Simulation summary

formula, space group, system, method, remark, top optical phonon [cm⁻¹], measured
Zr3MnO, Pm-3m, -2% uniaxial strain along [110], HSE06, without LO-TO splitting, 532, -
rhombohedral potassium hexafluorobromate, "R-3, rhombohedral", -, r²SCAN, without LO-TO splitting, 562, "highest zone-centre phonon 566 cm⁻¹ (powder, Raman spectroscopy at room temperature)"
Sr2Y2NaAgSe6, Amm2, -, HSE06, without LO-TO splitting, 280, -
PNO2F6, Cmmm, at 2 GPa, SevenNet-0+D3(BJ) (machine-learned potential), without LO-TO splitting, 2454, -
Y3Fe2Cd, P4/mmm, -, PET-OMat-S (machine-learned potential), without LO-TO splitting, 176, -
trigonal BeZn2Te3, "P3m1, trigonal", at 0.5 GPa, GGA-PBEsol, without LO-TO splitting, 472, -
rhombohedral CsBaN3O6, "R3, rhombohedral", -, MACE-MPA-0 (machine-learned potential), without LO-TO splitting, 1299, -
tetragonal AlBAs2, "P-4m2, tetragonal", -3% biaxial strain in the (100) plane, r²SCAN, without LO-TO splitting, 655, -
tetragonal Ti2CoAl3, "P4/mmm, tetragonal", -, r²SCAN, without LO-TO splitting, 373, -
trigonal SrMgCu2Zn2, "P-3m1, trigonal", -, GGA-PBEsol, without LO-TO splitting, 256, -
hexagonal WMoTiC3, "P-6, hexagonal", -, PET-OMat-S (machine-learned potential), without LO-TO splitting, 645, -
orthorhombic LaBrI2, "Cmcm, orthorhombic", -, rVV10, without LO-TO splitting, 156, -
orthorhombic TiGaSi, "Cmcm, orthorhombic", at 12 GPa, HSE06, without LO-TO splitting, 447, -
CaY2F8, C2/m, -, SevenNet-0 (machine-learned potential), without LO-TO splitting, 504, -
orthorhombic SbAsS3, "Pmn21, orthorhombic", -, PET-OMAD-S+D3(BJ) (machine-learned potential), without LO-TO splitting, 352, -
CaCoRuGe2, I-4m2, -, GGA-PBEsol, without LO-TO splitting, 310, -